Computed values

Within LAK, Bi1 I6 In1 Rb2 (space group Fm-3m, No. 225) is found to have an onset of strong absorption (10 per μm) of 1.484 eV, a reflectance at 589 nm of 33.18 %, a refractive index at 589 nm of 2.697, an extinction coefficient at 589 nm of 1.574, a refractive index at 193 nm of 2.166 and an extinction coefficient at 193 nm of 1.147. Cd1 Mg2 O4 Zn1 (space group P1, No. 1) (ordered P1 structure) was studied in B1WC, where its onset of strong absorption (10 per μm) equals 4.337 eV, its reflectance at 589 nm equals 10.15 %, its refractive index at 589 nm equals 1.935, its extinction coefficient at 589 nm equals 0.000, its refractive index at 193 nm equals 2.132 and its extinction coefficient at 193 nm equals 0.516. Within N12-SX, Ga2Al2NAs3 (space group P-4m2) (+2.25% biaxial strain in the (001) plane) is found to have an onset of strong absorption (10 per μm) of 2.198 eV, a reflectance at 589 nm of 31.48 %, a refractive index at 589 nm of 3.527, an extinction coefficient at 589 nm of 0.311, a refractive index at 193 nm of 2.025 and an extinction coefficient at 193 nm of 2.942. Within hybrid DFT (HSE06), F1 In1 O3 Se1 (space group P-1, No. 2) (in the ScSeO3F lattice) is found to have an onset of strong absorption (10 per μm) of 5.530 eV, a reflectance at 589 nm of 9.014 %, a refractive index at 589 nm of 1.858, an extinction coefficient at 589 nm of 0.000, a refractive index at 193 nm of 2.400 and an extinction coefficient at 193 nm of 0.725. Mo1 S2 (space group P-6m2, No. 187) was studied in GW (G0W0 from r²SCAN), where its onset of strong absorption (10 per μm) equals 2.303 eV, its reflectance at 589 nm equals 37.48 %, its refractive index at 589 nm equals 4.155, its refractive index at 193 nm equals 2.304 and its extinction coefficient at 193 nm equals 2.724. Experiment gives Mo1 S2 (molybdenite, P63/mmc) a refractive index of 4.7 (at 589.3 nm). B1 Br1 H5 N1 (space group Cmc21, No. 36) was studied in HSE06+D3, where its onset of strong absorption (10 per μm) equals 7.168 eV, its reflectance at 589 nm equals 5.915 %, its refractive index at 589 nm equals 1.643, its extinction coefficient at 589 nm equals 0.000, its refractive index at 193 nm equals 1.939 and its extinction coefficient at 193 nm equals 0.000. Within hybrid DFT (HSE06), Hg1 Mg2 S4 Zn1 (space group Cm, No. 8) (ε_biax = +1.5% in the (010) plane) is found to have an onset of strong absorption (10 per μm) of 3.569 eV, a reflectance at 589 nm of 15.95 %, a refractive index at 589 nm of 2.330, an extinction coefficient at 589 nm of 0.001, a refractive index at 193 nm of 2.770 and an extinction coefficient at 193 nm of 0.896. Within DFT-PBEsol, As1 Li3 O4 (space group P-43n, No. 218) (ε_biax = +3% in the (001) plane) is found to have an onset of strong absorption (10 per μm) of 4.651 eV, a reflectance at 589 nm of 8.816 %, a refractive index at 589 nm of 1.845, an extinction coefficient at 589 nm of 0.000, a refractive index at 193 nm of 1.907 and an extinction coefficient at 193 nm of 0.775. K6 O1 Se2 (space group P-3m1, No. 164) was studied in DFT-PBEsol, where its onset of strong absorption (10 per μm) equals 2.953 eV, its reflectance at 589 nm equals 14.72 %, its refractive index at 589 nm equals 2.237, its extinction coefficient at 589 nm equals 0.118, its refractive index at 193 nm equals 1.157 and its extinction coefficient at 193 nm equals 1.282. O3 Pd1 Te1 (space group P21/m, No. 11) ((001)-plane biaxial strain: +2%, cell clamped out of plane) was studied in r²SCAN+rVV10, where its onset of strong absorption (10 per μm) equals 2.190 eV, its reflectance at 589 nm equals 23.78 %, its refractive index at 589 nm equals 2.839, its extinction coefficient at 589 nm equals 0.401, its refractive index at 193 nm equals 1.880 and its extinction coefficient at 193 nm equals 1.343. Cl3 Co1 (space group C2/m, No. 12) was studied in QSGW, where its onset of strong absorption (10 per μm) equals 4.981 eV, its reflectance at 589 nm equals 12.78 %, its refractive index at 589 nm equals 2.113, its extinction coefficient at 589 nm equals 0.000, its refractive index at 193 nm equals 2.822 and its extinction coefficient at 193 nm equals 1.474. Within DFT (r2SCAN), Al2 Mg3 P4 (space group C2/c, No. 15) is found to have an onset of strong absorption (10 per μm) of 3.165 eV, a reflectance at 589 nm of 27.73 %, a refractive index at 589 nm of 3.224, an extinction coefficient at 589 nm of 0.001, a refractive index at 193 nm of 1.627 and an extinction coefficient at 193 nm of 2.829. Within evGW0@r²SCAN, Cd1 F3 Na1 (space group Pm-3m, No. 221) is found to have an onset of strong absorption (10 per μm) of 8.565 eV, a reflectance at 589 nm of 2.035 %, a refractive index at 589 nm of 1.333, an extinction coefficient at 589 nm of 0.000, a refractive index at 193 nm of 1.412 and an extinction coefficient at 193 nm of 0.000. Within DFT-PBEsol, Ag2 Rb2 Se4 Ti1 (space group C222, No. 21) is found to have an onset of strong absorption (10 per μm) of 2.093 eV, a reflectance at 589 nm of 29.52 %, a refractive index at 589 nm of 3.301, an extinction coefficient at 589 nm of 0.487, a refractive index at 193 nm of 2.018 and an extinction coefficient at 193 nm of 1.451. double perovskite Sr2AlTaO6 (-1% uniaxial strain parallel to [110]) was studied in hybrid DFT (HSE06), where its onset of strong absorption (10 per μm) equals 5.511 eV, its reflectance at 589 nm equals 11.62 %, its refractive index at 589 nm equals 2.035, its extinction coefficient at 589 nm equals 0.000, its refractive index at 193 nm equals 2.433 and its extinction coefficient at 193 nm equals 1.631. Te1 Zn1 (space group P42/mnm, No. 136) was studied in r²SCAN+D3(BJ), where its onset of strong absorption (10 per μm) equals 2.983 eV, its reflectance at 589 nm equals 27.18 %, its refractive index at 589 nm equals 3.177, its extinction coefficient at 589 nm equals 0.052, its refractive index at 193 nm equals 1.619 and its extinction coefficient at 193 nm equals 2.498. When Te1 Zn1 (cubic, F-43m) is measured, the refractive index is 2.684 (at 10000 nm). Within DFT-PBEsol, Mg1 O3 Sn2 (space group Pmn21, No. 31) is found to have an onset of strong absorption (10 per μm) of 1.629 eV, a reflectance at 589 nm of 28.02 %, a refractive index at 589 nm of 2.976, an extinction coefficient at 589 nm of 0.854, a refractive index at 193 nm of 1.562 and an extinction coefficient at 193 nm of 1.131. Sc3SbSe2Te4 (space group Pm) was studied in BEEF-vdW, where its onset of strong absorption (10 per μm) equals 1.592 eV, its reflectance at 589 nm equals 45.81 %, its refractive index at 589 nm equals 4.194, its refractive index at 193 nm equals 1.534 and its extinction coefficient at 193 nm equals 1.388. Br4 Si1 (space group I-43m, No. 217) was studied in r²SCAN+D3(BJ), where its onset of strong absorption (10 per μm) equals 5.386 eV, its reflectance at 589 nm equals 7.657 %, its refractive index at 589 nm equals 1.765, its extinction coefficient at 589 nm equals 0.000, its refractive index at 193 nm equals 2.218 and its extinction coefficient at 193 nm equals 0.590. Ag2 Ga1 In1 O4 (space group P-3m1, No. 164) was studied in M06-HF, where its onset of strong absorption (10 per μm) equals 11.67 eV, its reflectance at 589 nm equals 6.638 %, its refractive index at 589 nm equals 1.694, its extinction coefficient at 589 nm equals 0.000, its refractive index at 193 nm equals 1.788 and its extinction coefficient at 193 nm equals 0.000. Cd1 K1 O2 Rb1 (space group I4mm, No. 107) (ε_biax = -3% in the (001) plane) was studied in DFT-PBEsol, where its onset of strong absorption (10 per μm) equals 2.903 eV, its reflectance at 589 nm equals 14.20 %, its refractive index at 589 nm equals 2.209, its extinction coefficient at 589 nm equals 0.016, its refractive index at 193 nm equals 1.357 and its extinction coefficient at 193 nm equals 0.613. In1 S1 (space group Pnnm, No. 58) (+2.25% [010]/[100] shear strain) was studied in r²SCANh, where its onset of strong absorption (10 per μm) equals 2.810 eV, its reflectance at 589 nm equals 24.89 %, its refractive index at 589 nm equals 2.991, its extinction coefficient at 589 nm equals 0.000, its refractive index at 193 nm equals 2.009 and its extinction coefficient at 193 nm equals 2.034. Within DFT-PBEsol, Ge1 O5 Pb1 Ti1 (space group C2/c, No. 15) (4 GPa) is found to have an onset of strong absorption (10 per μm) of 2.737 eV, a reflectance at 589 nm of 22.47 %, a refractive index at 589 nm of 2.802, an extinction coefficient at 589 nm of 0.019, a refractive index at 193 nm of 2.207 and an extinction coefficient at 193 nm of 1.246. Bi1 Rh1 Se1 (space group P213, No. 198) (6 GPa) was studied in DFT-PBEsol, where its onset of strong absorption (10 per μm) equals 0.957 eV, its reflectance at 589 nm equals 54.72 %, its refractive index at 589 nm equals 4.106, its extinction coefficient at 589 nm equals 3.194, its refractive index at 193 nm equals 1.499 and its extinction coefficient at 193 nm equals 1.774. Al2 Ge1 S1 (space group I-42d, No. 122) (4 GPa) was studied in DFT (r2SCAN), where its onset of strong absorption (10 per μm) equals 2.539 eV, its reflectance at 589 nm equals 32.12 %, its refractive index at 589 nm equals 3.612, its extinction coefficient at 589 nm equals 0.108, its refractive index at 193 nm equals 1.515 and its extinction coefficient at 193 nm equals 2.206. Within DFT (r2SCAN), Al1 B5 N4 P2 (space group R3, No. 146) is found to have an onset of strong absorption (10 per μm) of 3.602 eV, a reflectance at 589 nm of 21.64 %, a refractive index at 589 nm of 2.740, an extinction coefficient at 589 nm of 0.000, a refractive index at 193 nm of 2.694 and an extinction coefficient at 193 nm of 1.435. Cu2 In1 La1 Te4 (space group P2/m, No. 10) was studied in hybrid DFT (HSE06), where its onset of strong absorption (10 per μm) equals 1.611 eV, its reflectance at 589 nm equals 35.86 %, its refractive index at 589 nm equals 3.773, its extinction coefficient at 589 nm equals 0.866, its refractive index at 193 nm equals 1.535 and its extinction coefficient at 193 nm equals 2.056. Within sX-LDA, double perovskite Ba2MgMoO6 is found to have an onset of strong absorption (10 per μm) of 3.929 eV, a reflectance at 589 nm of 15.53 %, a refractive index at 589 nm of 2.301, an extinction coefficient at 589 nm of 0.000, a refractive index at 193 nm of 1.303 and an extinction coefficient at 193 nm of 0.210. Within hybrid DFT (HSE06), M'-LuTaO4 (space group P2/c) (+1.5% biaxial strain in the (010) plane) is found to have an onset of strong absorption (10 per μm) of 6.116 eV, a reflectance at 589 nm of 12.43 %, a refractive index at 589 nm of 2.089, an extinction coefficient at 589 nm of 0.000, a refractive index at 193 nm of 3.013 and an extinction coefficient at 193 nm of 0.476. cubic Ag3PO4 (-0.8% uniaxial strain parallel to [001]) was studied in DFT (r2SCAN), where its onset of strong absorption (10 per μm) equals 4.146 eV, its reflectance at 589 nm equals 12.54 %, its refractive index at 589 nm equals 2.095, its extinction coefficient at 589 nm equals 0.056, its refractive index at 193 nm equals 2.008 and its extinction coefficient at 193 nm equals 0.942. In experiments on unstrained Ag3PO4 (P-43n), the refractive index is 1.975 (powder, at 589 nm, grain immersion in index oils). Within hybrid DFT (HSE06), LiAgSiSSe2 (space group P21) is found to have an onset of strong absorption (10 per μm) of 3.479 eV, a reflectance at 589 nm of 17.24 %, a refractive index at 589 nm of 2.420, an extinction coefficient at 589 nm of 0.000, a refractive index at 193 nm of 2.486 and an extinction coefficient at 193 nm of 1.380. Within DFT (r2SCAN), K2NiF4-type Ca2GeO4 (space group I4/mmm, No. 139) is found to have an onset of strong absorption (10 per μm) of 5.365 eV, a reflectance at 589 nm of 10.26 %, a refractive index at 589 nm of 1.943, an extinction coefficient at 589 nm of 0.000, a refractive index at 193 nm of 2.506 and an extinction coefficient at 193 nm of 0.399.